Calculated properties

[LDA] layered hexagonal phase of AlN containing indium at 12.5% and gadolinium at 12.5% of the cation sites, constrained to stay flat, stress-free, one quasi-random Al36In6Gd6N48 cell (remark: not checked against measurements): a-axis lattice constant = 3.417 angstrom, c lattice parameter = 4.387 angstrom
[r2SCAN+rVV10] perovskite SrZrO3 with 1 Ga and 1 Ta both substituting for Zr per 8 formula units, lowest arrangement found, stress-free, space group P-1, pseudocubic axes a ≤ b ≤ c (remark: not checked against measurements): a-axis lattice constant = 4.057 angstrom, b-axis lattice constant = 4.060 angstrom, unit cell parameter c = 4.069 angstrom, formula unit volume V_fu = 67.01 Å^3, mean angle subtended at a shared anion by adjacent octahedral cations = 158.8 deg, maximum angular distortion of the unit cell from 90° = 0.1 deg
[r2SCAN] cubic Al3Sc (scandium trialuminide) in Pm-3m, L12 structure, under a constant hydrostatic pressure of 8 GPa: cell parameter a = 3.984 angstrom; vs experiment: Al3Sc (L12 ordered cubic, Pm-3m) at ambient pressure: a = 4.103 Å (300 K)
[r2SCAN+rVV10] HfO2:(Si,Ce) in the polar Pca2₁ phase, on 3.12% and 3.12% of cation sites respectively, stress-free, one quasi-random Hf30SiCeO64 cell (remark: not checked against measurements): a-axis lattice constant = 5.250 angstrom, b lattice parameter = 5.015 angstrom, c lattice parameter = 5.047 angstrom
[r2SCAN] layered hexagonal phase of AlN containing calcium at 16.7% and titanium at 16.7% of the cation sites, constrained to stay flat, clamped to the wurtzite phase's (0001) plane at 0% biaxial strain, one quasi-random Al32Ca8Ti8N48 cell (remark: not checked against measurements): a-axis lattice constant = 3.254 angstrom, c lattice parameter = 4.564 angstrom
[LDA] rock salt Al0.67Sc0.33N with P on 4.17% of the anion sites, stress-free, one quasi-random Al32Sc16P2N46 cell (remark: not checked against measurements): a-axis lattice constant = 4.226 angstrom
[LDA] anatase polymorph of TiO2 with 1 O-site vacancy and substitution of 2 Ti by Nd per 16 formula units, lowest arrangement found, stress-free, space group Pm, the ideal anatase cell's axes a ≤ b (remark: not checked against measurements; the anatase cell is partly reconstructed; functionals give different space groups): a-axis lattice constant = 3.748 angstrom, b-axis lattice constant = 3.793 angstrom, unit cell parameter c = 9.614 angstrom, formula unit volume V_fu = 34.15 Å^3, maximum angular distortion of the unit cell from 90° = 1.7 deg
[LDA] RP-phase Sr4Ti3O10 co-doped with 2 K at the Sr site and 2 Ta at the Ti site per 2 f.u., lowest arrangement found, stress-free, space group C2, the ideal Ruddlesden-Popper cell's axes a ≤ b (remark: not checked against measurements; the Ruddlesden-Popper cell can't hold tilts that may lower it): a-axis lattice constant = 3.865 angstrom, b-axis lattice constant = 3.865 angstrom, unit cell parameter c = 28.425 angstrom, formula unit volume V_fu = 212.32 Å^3, mean angle subtended at a shared anion by adjacent octahedral cations = 168.8 deg
[r2SCAN+rVV10] zinc blende Zn0.67Mg0.33O with Ca on 16.7% of the cation sites, stress-free, one quasi-random Zn24Mg16Ca8O48 cell (remark: not checked against measurements): a-axis lattice constant = 4.641 angstrom
[r2SCAN] wurtzite GaN with 4.17% Be and 4.17% Hf on the cation sublattice, stress-free, one quasi-random Ga44Be2Hf2N48 cell (remark: not checked against measurements): a-axis lattice constant = 3.187 angstrom, c lattice parameter = 5.174 angstrom
[HSE06] HfO2:(Ca,Nb) in the polar Pca2₁ phase, on 6.25% and 12.5% of cation sites respectively, stress-free, one quasi-random Hf26Nb4Ca2O64 cell (remark: not checked against measurements): a-axis lattice constant = 5.251 angstrom, b lattice parameter = 5.028 angstrom, c lattice parameter = 5.078 angstrom
[r2SCAN+rVV10] rock salt AlN with Ga on 12.5% of the cation sites and La on 12.5% of the cation sites, stress-free, one quasi-random Al36Ga6La6N48 cell (remark: not checked against measurements): a-axis lattice constant = 4.346 angstrom
[RPBE] NbSi2 in P6222, C40 structure: cell parameter a = 4.832 angstrom, unit-cell parameter c = 6.639 angstrom; vs experiment: a = 4.795 Å (hexagonal)
[r2SCAN] HfO2:(Sc,Mo) in the polar Pca2₁ phase, on 12.5% and 6.25% of cation sites respectively, stress-free, one quasi-random Hf26Sc4Mo2O64 cell (remark: not checked against measurements): a-axis lattice constant = 5.259 angstrom, b lattice parameter = 5.019 angstrom, c lattice parameter = 5.051 angstrom
[r2SCAN+rVV10] lithium and hafnium co-doped AlN, rocksalt phase, at 8.33% and 16.7% of the cation sites, respectively, stress-free, one quasi-random Al36Hf8Li4N48 cell (remark: not checked against measurements): a-axis lattice constant = 4.168 angstrom
[LDA] perovskite SrHfO3 with 1 Bi for Sr and 1 K for Sr in 8 formula units, lowest arrangement found, stress-free, space group Pm, pseudocubic axes a ≤ b ≤ c (remark: not checked against measurements): a-axis lattice constant = 4.027 angstrom, b-axis lattice constant = 4.037 angstrom, unit cell parameter c = 4.044 angstrom, formula unit volume V_fu = 65.74 Å^3, mean angle subtended at a shared anion by adjacent octahedral cations = 155.3 deg, maximum angular distortion of the unit cell from 90° = 0.6 deg
[PBEsol] rock salt ZnS with Ca on 33.3% of the cation sites, stress-free, one quasi-random Zn32Ca16S48 cell (remark: not checked against measurements): a-axis lattice constant = 5.323 angstrom
[r2SCAN+rVV10] rock salt GaN with Be on 25% of the cation sites and Zr on 25% of the cation sites, stress-free, one quasi-random Ga24Be12Zr12N48 cell (remark: not checked against measurements): a-axis lattice constant = 4.345 angstrom
[LDA] zinc blende ZnO with Na on 16.7% of the cation sites and B on 16.7% of the cation sites, stress-free, one quasi-random Zn32Na8B8O48 cell (remark: not checked against measurements): a-axis lattice constant = 4.427 angstrom
[LDA] layered hexagonal phase of AlN containing magnesium at 25% and germanium at 25% of the cation sites, constrained to stay flat, stress-free, one quasi-random Al24Mg12Ge12N48 cell (remark: not checked against measurements): a-axis lattice constant = 3.339 angstrom, c lattice parameter = 4.233 angstrom